| formula | space group | system | functional | remark | result | measured |
|---|---|---|---|---|---|---|
| tetragonal Ba2RuTaO6 | P4/mmm, no. 123 | - | PBE | - | heat of formation -2.46 eV/atom | - |
| ZrS2 | - | two-dimensional structure, under an in-plane biaxial strain of +1% | LDA | - | conduction band minimum below the vacuum level 5.53 eV | - |
| orthorhombic Sm2Co2InSn3 | Cmcm, no. 63 | - | PBE | - | cell volume per atom 22.2 Å³/atom | - |
| monoclinic SnSiO4 | P21, no. 4 | - | r²SCAN | - | calculated E_g (direct) 3.246 eV | - |
| rhombohedral Na2HCl | R-3m, no. 166 | (10-10)-plane biaxial strain: +1%, cell clamped out of plane | PBE | - | calculated E_g (direct) 4.025 eV | - |
| hexagonal SrIn2As2 | P63/mmc, no. 194 | uniaxially strained by -3.6% along [11-20] | HSE06 | - | calculated E_g (direct) 0.454 eV | - |
| theta-Al2O3 | C2/m, no. 12 | uniaxially strained by -2% along [001] | PBEsol | without LO-TO splitting | highest optical phonon frequency at Γ 843 cm-1 | unstrained Al2O3 (corundum, R-3c): highest zone-centre phonon 751 cm⁻¹ (ceramic, Raman backscattering) |
| trigonal NiCo2SiGe | P3m1, no. 156 | [11-20]–[0001] shear strain: +2.25% | PBEsol | - | nearest-neighbor distance averaged over all atoms 2.319 Å; min. Co–1NN distance 2.186 Å; longest Co–X distance (X = first-shell neighbor) 2.526 Å | - |